Computed values

According to GFN1-xTB (tight binding), titanium (P6/mmm, #191) (under uniaxial strain of +2.4% in the [1-100] direction) (remark: without LO-TO splitting) has an ω_max(Γ) of 278 cm^-1.

At the PET-OMAD-S (machine-learned potential) level, ZnCd4Se5 (I-4) (remark: without LO-TO splitting) shows an ω_max(Γ) of 205 cm^-1.

According to DFT (PBEsol), Ti2CuAl3 (R-3m) (+1.5% biaxial strain in the (11-20) plane) (remark: without LO-TO splitting) has an ω_max(Γ) of 531 cm^-1.

At the vdW-DF2 level, trigonal elemental selenium (P3121, #152) (remark: doubtful: it relaxed to a cell whose proportions differ from the given one's by over 8%; without LO-TO splitting) shows an ω_max(Γ) of 198 cm^-1. In experiments on it, the highest zone-centre phonon is 236 cm⁻¹ (chain-structured selenium, powder, Raman spectroscopy).

At the r2SCAN meta-GGA level, YWN3 (R3c, #161) (P = 5 GPa) (remark: without LO-TO splitting) shows an ω_max(Γ) of 1009 cm^-1.

At the MACE-MPA-0 (machine-learned potential) level, WRu2Ni (P4/mmm) (remark: without LO-TO splitting) shows an ω_max(Γ) of 206 cm^-1.

According to r2SCAN meta-GGA, Cd4SSe2Te (P-4m2, #115) (P = 2 GPa) (remark: without LO-TO splitting) has an ω_max(Γ) of 264 cm^-1.

At the MACE-MPA-0 (machine-learned potential) level, Ca3BN3 (P4/mmm) (remark: without LO-TO splitting) shows an ω_max(Γ) of 1707 cm^-1.

According to DFT (PBEsol), ZrRhNiCu (Pmmm, #47) (under uniaxial strain of +1.5% in the [001] direction) (remark: without LO-TO splitting) has an ω_max(Γ) of 236 cm^-1.

At the HSE06 hybrid DFT level, CaAgO2 (P4/mmm, #123) (in the unit cell of SrAgO2) (remark: without LO-TO splitting) shows an ω_max(Γ) of 566 cm^-1.

At the EAM (force field) level, Mg2Pd2Al (Immm, #71) (under uniaxial strain of +1% in the [001] direction) (remark: doubtful: it relaxed to a cell whose proportions differ from the given one's by over 8%; without LO-TO splitting) shows an ω_max(Γ) of 303 cm^-1.

At the rVV10 level, ZrPt2S3Se3 (P3m1, #156) (remark: without LO-TO splitting) shows an ω_max(Γ) of 307 cm^-1.